Simulation summary

PET-OMAD-S+D3(BJ) (machine-learned potential) gives Ga₂AlSb₃ in #156 an average volume per atom of 28 A^3/atom.
PET-OMat-S (machine-learned potential) predicts that La₂FeAlO₆ in #123 has an average volume per atom of 11 A^3/atom.
MACE-MPA-0 (machine-learned potential) predicts that Sc3InO6 in R3 (-2.4% uniaxial strain along [0001]) has an average volume per atom of 12 A^3/atom.
SevenNet-l3i5 (machine-learned potential) predicts that TiSnS₄ in #74 (at 3 GPa) has an average volume per atom of 21 A^3/atom.
PET-OMAD-S+D3(BJ) (machine-learned potential) gives GeSc₂SeTe₃ in #44 (-1.5% uniaxial strain along [010]) an average volume per atom of 25 A^3/atom.
PBE+D3(BJ) predicts that Bi₂Pd in #139 has an average volume per atom of 24 A^3/atom. Experiment gives it a volume of 24.46 Å³/atom (diffraction).
DFT (PBEsol) gives B1 muriate of potash an average volume per atom of 30 A^3/atom. Measurements on it find a volume of 30.94 Å³/atom (diffraction).
r2SCAN meta-GGA gives TaNb2N3 in P-6m2 (+3% biaxial strain in the (0001) plane) an average volume per atom of 11 A^3/atom.